| formula | symmetry | system | measured | method | remark | result |
|---|---|---|---|---|---|---|
| B2 NiAl | Pm-3m | - | shear modulus 70 GPa (single crystal, aggregate average of measured single-crystal constants), Young's modulus 188 GPa (B2, polycrystal, 298 K, stoichiometric), Poisson's ratio 0.31 (single crystal, aggregate average of measured single-crystal constants) | DFT (PBE) | - | density of states within about 0.2 eV of the Fermi level 0.421 states/eV per atom; mean Fermi velocity 6.904 10⁵ m/s; shear modulus (Hill average) 72.10 GPa; Young's modulus (Hill average) 187.9 GPa; Poisson's ratio (Hill average) 0.303; longitudinal speed of sound in a polycrystal 6.595 km/s |
| rhombohedral HfCrNO | R3m, No. 160 | - | - | DFT (PBEsol) | - | density of states within about 0.2 eV of the Fermi level 0.417 states/eV per atom; mean Fermi velocity 2.547 10⁵ m/s; spin polarisation near the Fermi level -95.67 %; largest spin moment on one atom 1.133 μB |
| monoclinic ordered Sn0.25Si0.75 | C2/m, No. 12 | - | - | DFT (LDA) | - | density of states within about 0.2 eV of the Fermi level 0.203 states/eV per atom |
| NbSe2 | - | 2D slab, ε = +2% along the shortest lattice translation, zero transverse strain | - | GFN1-xTB (tight binding) | - | density of states within about 0.2 eV of the Fermi level 1.599 states/eV per atom; energy relative to the unstrained cell 1.597 meV/atom; uniaxial stress, positive in tension 0.743 N/m |
| trigonal HgSbS2 | P3m1, No. 156 | - | - | DFT (r2SCAN) | doubtful | density of states within about 0.2 eV of the Fermi level 0.714 states/eV per atom; mean Fermi velocity 2.582 10⁵ m/s |
| NiCu9 | P-6m2 | - | - | DFT (r2SCAN) | - | density of states within about 0.2 eV of the Fermi level 0.381 states/eV per atom; spin polarisation near the Fermi level -11.12 %; largest spin moment on one atom 0.308 μB |
| Fe3CoMnNi | P4mm | +1.2% shear strain between [001] and [110] | - | DFT (LDA) | doubtful | density of states within about 0.2 eV of the Fermi level 1.584 states/eV per atom |
| hexagonal Au3InGa2C3 | P-62m, No. 189 | - | - | DFT (PBE) | doubtful | density of states within about 0.2 eV of the Fermi level 0.155 states/eV per atom |